Simulation summary

Q: What does DFT (PBEsol) give for CoMoGe2 in P21, no. 4 (ε_[010] = +1%, uniaxial)?
A: The volume is 13.8 Å³/atom.

Q: What does r2SCAN meta-GGA give for NbTi2Al6 in C222, no. 21?
A: The volume is 16.7 Å³/atom.

Task: estimate the PBE+D3(BJ) result for CrBr2 in P-1, no. 2 (biaxial ε_∥ = +0.5%, (001) plane).
Answer: volume 25.8 Å³/atom

Task: estimate the DFT (PBE) result for WMoO6 in P4/mmm, no. 123.
Answer: volume 14.1 Å³/atom

Task: estimate the DFT (PBEsol) result for Ni2GeSi in Pmm2, no. 25 (ε_[001] = +2.4%, uniaxial).
Answer: volume 12.2 Å³/atom

Q: What does DFT (PBE) give for TiGe in F-43m, no. 216?
A: The volume is 24.9 Å³/atom.

Task: estimate the PET-OMat-S (machine-learned potential) result for CoCu5Sn6 in P-3m1, no. 164 (ε_[1-100] = -1%, uniaxial).
Answer: volume 18.9 Å³/atom

Task: estimate the DFT (PBEsol) result for 6R-CaSi2.
Answer: volume 21.3 Å³/atom
When CaSi2 (P-3m1) is measured, the volume is 22.25 Å³/atom (diffraction).

Q: What does PBE+D3 give for InAl2NP2 in I-4m2, no. 119?
A: The volume is 17.8 Å³/atom.

Task: estimate the DFT (PBE) result for Ca2BiBr in P-6m2.
Answer: volume 34.4 Å³/atom

Q: What does PET-OMat-S (machine-learned potential) give for GaAlSb2 in P-4m2 (+2% uniaxial strain along [110])?
A: The volume is 30.4 Å³/atom.

Q: What does WC give for Cu2GaAlO4 in P-3m1, no. 164?
A: The volume is 10.5 Å³/atom.

Task: estimate the DFT-LDA result for CuGaAl in Pmmm, no. 47.
Answer: volume 15.5 Å³/atom

Task: estimate the optB88-vdW result for Pb2STe in R-3m, no. 166 (biaxial ε_∥ = +0.5%, (11-20) plane).
Answer: volume 32.4 Å³/atom

Task: estimate the DFT (PBE) result for WMoCSi in Pmm2, no. 25 (biaxial ε_∥ = +1%, (100) plane).
Answer: volume 13.1 Å³/atom

Task: estimate the PBE+D3(BJ) result for InGaAlP3 in Imm2, no. 44 (biaxial ε_∥ = +2%, (001) plane).
Answer: volume 22.4 Å³/atom